Computed values

Crystal & Space group & Case & measured & Functional & Remark & Result \\
\hline
ordered Sc0.6Al0.4N & I4/mmm, tetragonal & - & - & HSE03 & - & computed minimum direct band gap 1.208 eV \\
Al2MoO6 & P-31m & - & - & DFT (PBEsol) & - & computed minimum direct band gap 2.195 eV \\
AlInO3 & R3c, rhombohedral & +1.5% biaxial strain in the (11-20) plane & - & hybrid DFT (HSE06) & - & computed minimum direct band gap 4.024 eV \\
Al8As10GaIn & Cm, monoclinic & +1% biaxial strain in the (100) plane & - & DFT (PBE) & - & computed minimum direct band gap 1.096 eV \\
Al3As4B & Amm2, orthorhombic & +3% biaxial strain in the (100) plane, other dimensions held & - & HSE06@PBE & - & computed minimum direct band gap 0.900 eV \\
CdZnSSe & Pmm2 & +1.6% uniaxial strain along [001] & Cd0.5Zn0.5S0.5Se0.5 (wurtzite, P63mc): band gap = 2.45 eV (film, 300 K, optical transmission) & GW (G0W0@PBEsol) & - & computed minimum direct band gap 1.505 eV \\
HfSSe & - & atomically thin sheet & - & hybrid DFT (HSE06) & - & computed minimum direct band gap 1.376 eV \\
ordered Mo0.75W0.25S2 & - & atomically thin sheet, +0.8% biaxial strain in its plane & - & HSE06@PBE & - & computed minimum direct band gap 2.089 eV \\
AlAs4Ga2In & R3m, rhombohedral & - & - & DFT (PBE) & - & computed minimum direct band gap 0.247 eV \\
Ge4SeSn3Te6 & Cm, monoclinic & -3% biaxial strain in the (001) plane & - & DFT (LDA) & doubtful: the gap is so narrow that the bands may be crossed or inverted & computed minimum direct band gap 0.323 eV \\
ordered Na0.5Li2.5As & P3m1, trigonal & - & - & hybrid DFT (HSE06) & - & computed minimum direct band gap 1.940 eV \\
HfNiSi & F-43m & +3% biaxial strain in the (001) plane & - & DFT (PBEsol) & - & computed minimum direct band gap 0.965 eV \\
S3Se3Sn8Te2 & Pm, monoclinic & - & - & rev-vdW-DF2 & - & computed minimum direct band gap 0.516 eV \\
BST50 & Pm, monoclinic & +3% uniaxial strain along [100] & BaSrTi2O6 (alloy, Pm-3m): smallest direct gap = 3.96 eV (film, optical transmittance) & hybrid DFT (HSE06) & - & computed minimum direct band gap 3.963 eV \\
wurtzite boron phosphide & P63mc, hexagonal & - & BP (F-43m): smallest direct gap = 4.25 eV (film, photo- and electroreflectance) & PBE0 & - & computed minimum direct band gap 4.390 eV \\
MgO3Zn2 & P3m1, trigonal & +1.5% biaxial strain in the (0001) plane & MgO3Zn2 (alloy, P63mc): band gap = 3.99 eV (film, optical transmission) & HSE06@PBE & - & computed minimum direct band gap 2.896 eV \\
AlGaN3Y & Imm2, orthorhombic & - & - & HSE06@PBE & - & computed minimum direct band gap 2.412 eV \\
As2S2Te & I41md, tetragonal & - & - & HSE06@PBE & - & computed minimum direct band gap 1.204 eV \\
Li2CaSiO4 & P3121 & +2.4% uniaxial strain along [0001] & - & HSE06@PBE & - & computed minimum direct band gap 6.798 eV \\
NiO3Zr & R3c, rhombohedral & - & - & hybrid DFT (HSE06) & - & computed minimum direct band gap 5.154 eV; largest local spin magnetic moment μ_spin 1.687 Bohr magnetons \\
TiO2 & Fm-3m & on the lattice of ZrO2 & unstrained TiO2 (anatase, I41/amd): smallest direct gap = 3.5 eV & DFT (LDA) & - & computed minimum direct band gap 1.396 eV \\
BaGeK2O4 & C2, monoclinic & on the lattice of K2PbGeO4 & - & hybrid DFT (HSE06) & - & computed minimum direct band gap 4.560 eV \\
ferroelectric LiTaO3 & R3c & - & smallest direct gap = 4.9 eV (298 K) & DFT (PBEsol) & - & computed minimum direct band gap 3.769 eV \\
ordered GeS0.5Te0.5 & Cm, monoclinic & - & - & GW (G0W0@PBE) & - & computed minimum direct band gap 0.894 eV \\